Calculated properties

Compound  Symmetry  Case  Functional  Remark  Result  experiment
NiAs-type PtSn  -  -  HSE06  -  mean atomic volume 20 Å³ per atom  volume 19.81 Å³/atom (diffraction)
HfZrPd2  Pmmm  -  r2SCAN  -  density of electronic states g(E) within roughly 0.2 eV on either side of the Fermi level 0.778 states/eV per atom; average Fermi velocity 4.430 10⁵ m/s; bulk resistivity × MFP, directional mean 9.447 10⁻¹⁶ Ω m²  -
Mo2Ru3Ag2Rh  Amm2  -  WC  doubtful: it includes the strain energy of another functional's geometry  E_form 0.2 eV atom⁻¹  -
n = 3 Ruddlesden–Popper Sr4Ti3O10  -  -1.6% biaxial strain in the (110) plane  MACE-MPA-0 (machine-learned potential)  -  mean atomic volume 13 Å³ per atom  -
LiYCl4  C2/m  -  HSE06+D3  -  shortest Li–neighbor distance in the first coordination shell 2.598 angstrom; largest Li–ligand distance in the first coordination shell 2.681 angstrom  -
Al3PAs2  P3m1  +0.8% biaxial strain in the (0001) plane  LDA  -  elastic strain energy 1.475 meV/atom; half-trace of the in-plane stress tensor (compression negative) 1.365 GPa  -
Hg5SSe4  R3m  -  Stillinger-Weber (force field)  -  minimum optical phonon frequency ω_min at the Γ point (imaginary modes negative) 26.48 cm-1  -
NiPtSn2  P-3m1  -  HSEsol  -  density of electronic states g(E) within roughly 0.2 eV on either side of the Fermi level 0.324 states/eV per atom; average Fermi velocity 11.14 10⁵ m/s  -
KAgZn3O4  Cm  -  DD-r2SCANH  -  theoretical minimum direct band gap 2.456 eV  -
LiCaSb  P4/nmm  -  r2SCAN  -  ρ 3.715 g cm⁻³; average distance from each atom to its closest neighbor 2.967 angstrom; lattice parameter a 4.531 angstrom; unit-cell edge length c 7.348 angstrom; average Ca-site bond length (10 nearest neighbors) 3.364 angstrom  -
CaLaCuGa  F-43m  -  HSE06  -  K_0 48 GPa  -
NaLiMgS2  P3m1  -  r2SCAN+D3(BJ)  -  mean atomic volume 19 Å³ per atom  -
LaYO2F2  P4mm  -  r2SCAN+D3(BJ)  -  highest Γ-point phonon frequency of the simulation cell 585.1 cm-1  -
InSbO3  R3m  -  r2SCAN  -  mean atomic volume 16 Å³ per atom  -
HfNbTa2Ge2  Cmcm  -  HSE06  -  theoretical band-gap energy 0.0 eV  -
Hg4Zn2S3Se3  P3m1  -2.25% biaxial strain in the (0001) plane, other dimensions held  PBEsol  -  minimum optical phonon frequency ω_min at the Γ point (imaginary modes negative) 12.28 cm-1  -